Crystal  Space group  System  Functional  Result  experimental value
In2GaAlN4  Pm  +2% uniaxial strain along [010], other dimensions held  r2SCAN  average nearest-neighbor distance ⟨d_NN⟩ 1.975 Å; minimum first-shell distance around Al 1.868 Å; first-shell Al bond distance (max.) 2.007 Å  -
AlGa2PAs2  C2, monoclinic  -  MACE-MPA-0 (machine-learned potential)  incompressibility 78 GPa  -
zinc-blende AlAs  F-43m, cubic  at a pressure of 2 GPa  PBE+D4  volume per atom 22.2 Å^3/atom  AlAs (F-43m) at ambient pressure: volume 22.67 Å³/atom (diffraction)
ZrCrN2Cl  F222, orthorhombic  same cell size and shape as VZrN2Cl  vdW-DF-C09  magnetic moment 0.00 Bohr magnetons per atom  -
h-BN  P63/mmc, hexagonal  -2.4% strain along the [11-20] axis, no transverse cell relaxation  rev-vdW-DF2  lowest optical phonon frequency at Γ (imaginary shown as negative) 31.49 cm^-1  -
BO2N  Pmm2  on the lattice of BC2N  PBEsol  average DOS within approximately ±0.2 eV of the Fermi level 0.201 states/eV per atom; avg. Fermi velocity v_F 3.056 10⁵ m/s  -
AlGa2ScO6  Cm, monoclinic  at a pressure of 10 GPa  PBE  lattice constant a 11.01 Å; b-axis lattice constant 2.991 Å; unit-cell parameter c 6.362 Å; ρ_calc 5.056 g cm⁻³; average nearest-neighbor distance ⟨d_NN⟩ 1.890 Å; minimum first-shell distance around Ga 1.824 Å  -
ZrBaPCl  R3m, rhombohedral  -  PET-OMat-S (machine-learned potential)  volume per atom 25.8 Å^3/atom  -